DFT results

- tetragonal Ge2Si (I-4m2), +3% shear strain between [001] and [110]: B1WC calculated band gap 1.0 eV
- 3R-niobium disulfide, +2.25% shear strain between [11-20] and [1-100]: GFN1-xTB (tight binding) calculated band gap 0.0 eV; vs lab value: unstrained NbS2 (phase not stated): band gap = 0 eV (a metal, no gap)
- pyrite-type GeN2, +1.5% biaxial strain in the (001) plane, other dimensions held: LDA calculated band gap 2.1 eV
- monoclinic ordered Hf0.25Ti0.75O2 (Pm): r²SCAN50 calculated band gap 8.1 eV
- HgCd4S2Se3 (R3m): HSE06 calculated band gap 1.2 eV
- tetragonal indium tantalate (I41/a): GW (G0W0@HSE06) calculated band gap 4.4 eV
- tetragonal MgScSe2 (P4/mmm): HSE06 calculated band gap 0.0 eV
- Cu2SnO3 (Imm2): HSE06 calculated band gap 0.0 eV
- tetragonal Ag2InS4Sc (I-4), +2.4% shear strain between [001] and [100]: PBEsol0+SOC calculated band gap 3.2 eV
- ε-HfH2 (I4/mmm): OFR2 calculated band gap 0.0 eV
- rhombohedral bismuth ferrite, +2% biaxial strain in the (10-10) plane: r2SCAN calculated band gap 2.0 eV
- tetragonal AgAuSiTe4Zn (I-4): HSE06 calculated band gap 0.6 eV
- monoclinic strontium metavanadate (C2/m), +1.6% biaxial strain in the (010) plane: r²SCAN0 calculated band gap 5.2 eV
- orthorhombic CuGeO3 (Pmma), -1.5% uniaxial strain along [010]: PBEsol+SOC (remark: not the ground state) calculated band gap 0.0 eV; vs lab value: unstrained CuGeO3 (orthorhombic chain germanate, Pmma): band gap = 3.5 eV (optical absorption)
- tetragonal OPb2SnSr (P4/mmm): HSE06 calculated band gap 0.0 eV
- trigonal MgSe2Sn2Te (P3m1): optB86b-vdW calculated band gap 0.0 eV
- rhombohedral HSi (R-3m): GLLB-SC calculated band gap 3.3 eV
- tetragonal AlMg3Sc4 (P4/mmm): HISS calculated band gap 0.0 eV
- tetragonal IrPt5 (P4/mmm): HSE06 calculated band gap 0.0 eV
- trigonal Cu2Ga2MgSc (P-3m1): r²SCAN+D3(BJ)-ATM+SOC calculated band gap 0.0 eV
- AgGaO2 (I-42d): HSE06 calculated band gap 1.6 eV; vs lab value: AgGaO2 (β, cristobalite type): band gap = 2.18 eV
- orthorhombic CuGa3Mg2 (Pmm2): WC calculated band gap 0.0 eV
- orthorhombic IrNiW2 (Pmm2): LDA calculated band gap 0.0 eV
- rhombohedral CIN (R3m), at 1 GPa: HSE06+D3 calculated band gap 5.6 eV
- trigonal Al2GaN6Sc3 (P3m1): HISS calculated band gap 4.7 eV
- orthorhombic ordered Ga0.6Al0.4N (Imm2): HSE06 calculated band gap 3.9 eV; vs lab value: Ga0.6Al0.4N (alloy, wurtzite, P63mc): band gap = 4.22 eV (film, 295 K, optical transmission)
- FeSi-type ruthenium monosilicide (P213), -3% biaxial strain in the (111) plane, other dimensions held: PBE0 (remark: doubtful) calculated band gap 1.3 eV; vs lab value: unstrained RuSi (P213): band gap = 0.31 eV (activated resistivity)
- tetragonal AsGeNi6 (P4/mmm), on the lattice of Ni6SnAs: HSE12s calculated band gap 0.0 eV
- MgGeP2 (I-42d): HSE06 calculated band gap 2.1 eV; vs lab value: MgGeP2 (sphalerite, F-43m): band gap = 2.0 eV
- hexagonal ordered Hf2Se0.5S0.5 (P-6m2): revTPSS calculated band gap 0.0 eV
- tetragonal Al4Ir6TaV (I4/mmm): vdW-DF-cx calculated band gap 0.0 eV
- orthorhombic O4SbTa (Cmc21): PBEsol calculated band gap 2.7 eV; vs lab value: O4SbTa (phase not stated): band gap = 3.7 eV (powder)